Crystal	Space group	System	Theory	Remark	Result	experiment
AlC4RuZr6	P-6m2	-	SCAN+rVV10	doubtful: it includes the strain energy of another functional's geometry	energy of formation -0.83 eV/atom	-
AlMn2Mo	Fm-3m	-	r2SCAN	doubtful; without LO-TO splitting	top optical phonon 317 cm-1	-
GaZn3	R-3m	-	LDA	-	calculated band gap 0.00 eV	-
face-centered cubic Pb	-	-	PBEsol	-	lattice constant a 4.928 Å; density 11.50 g/cm³; mean distance to the nearest neighbour 3.484 Å; shortest distance from Pb to another atom 3.484 Å	a = 4.949 Å (fcc), density 11.337 g/cm³ (289 K, specific gravity 60/60 F)
AlMo3Nb2	R-3m	-	vdW-DF3-opt2	-	density of states within about 0.2 eV of the Fermi level 0.497 states/eV per atom	-
Se2SnTa	P-6m2	under uniaxial strain of -1.5% in the [1-100] direction	PBEsol	without LO-TO splitting	top optical phonon 284 cm-1	-
beta-Ga2O3	C2/m	-	HSEsol	-	calculated band gap 4.00 eV	band gap 4.9 eV (bulk)
AlAs2Ga2InN2	Pm	(001)-plane biaxial strain: +4.5%	r2SCAN	without LO-TO splitting	top optical phonon 535 cm-1	-
Mg3O5Zn2	C2/m	(010)-plane biaxial strain: -1.5%	HSE06	-	lattice constant a 9.780 Å; lattice constant b 3.021 Å; lattice constant c 7.215 Å; density 5.079 g/cm³; mean distance to the nearest neighbour 2.076 Å; shortest distance from Mg to its first shell of neighbours 2.065 Å	-
2H delafossite AlCuO2	-	+2% biaxial strain parallel to (11-20), zero out-of-plane strain	r2SCAN	-	mean distance to the nearest neighbour 1.909 Å; shortest distance from Cu to its first shell of neighbours 1.907 Å; longest distance from Cu to its first shell of neighbours 1.907 Å	-
Sr3Zn	P4/mmm	-	BEEF-vdW	-	volume 42.7 Å³/atom	-
Bi4Ga3InS4	P1	-	rVV10	doubtful: the gap is so narrow that the bands may be crossed or inverted	calculated band gap 0.08 eV	-
CaIrTa	P4/nmm	-	LDA	-	volume 22.3 Å³/atom	-
CaS2Sr	R-3m	-	r2SCAN	-	hole mass (harmonic mean over directions) 0.542 m_e	-
Mo	-	under uniaxial strain of -1% in the [110] direction	r2SCAN	-	volume 15.6 Å³/atom	unstrained Mo (Im-3m): volume 15.57 Å³/atom (diffraction)
As2NbSi2Ti	P4mm	-	PET-OMat-S (machine-learned potential)	-	bulk modulus 136 GPa	-